Compound & Symmetry & observed & Method & Cell volume per atom [A^3/atom] \\
\hline
trigonal HfZr$_{2}$N$_{3}$ & P-3m1, No. 164 & - & GGA-PBEsol & 11.7 \\
W2Mo & Fmmm & - & GGA-PBEsol & 15.6 \\
monoclinic ordered Mg$_{0.5}$Cd$_{0.5}$ClBr & Cm, No. 8 & - & PET-OMAD-S+D3(BJ) (machine-learned potential) & 24.1 \\
orthorhombic ordered In$_{0.2}$Ga$_{0.8}$As$_{0.6}$Sb$_{0.4}$ & Imm2, No. 44 & - & PET-OMat-S (machine-learned potential) & 27.4 \\
Cd4Te3Se & P-43m & - & MACE-MPA-0 (machine-learned potential) & 35.0 \\
tetragonal MoGeSi & I4mm, No. 107 & - & PET-MAD-S 1.6 (machine-learned potential) & 14.1 \\
cubic SnS$_{2}$ & Fd-3m, No. 227 & - & GGA-PBE & 24.5 \\
orthorhombic InGa$_{2}$PAs$_{2}$ & Imm2, No. 44 & - & PET-OMat-S (machine-learned potential) & 24.6 \\
tetragonal NaAgSc$_{2}$Se$_{4}$ & P4/mmm, No. 123 & - & GGA-PBE & 21.7 \\
cubic LiAlF$_{4}$ & P-43m, No. 215 & - & vdW-DF-cx & 12.3 \\
alpha-quartz SiO$_{2}$ & - & volume 12.58 Å³/atom (298 K, diffraction) & Vashishta (force field) & 12.6 \\
MoTe4Br & P-1 & - & PBE+D3(BJ) & 28.8 \\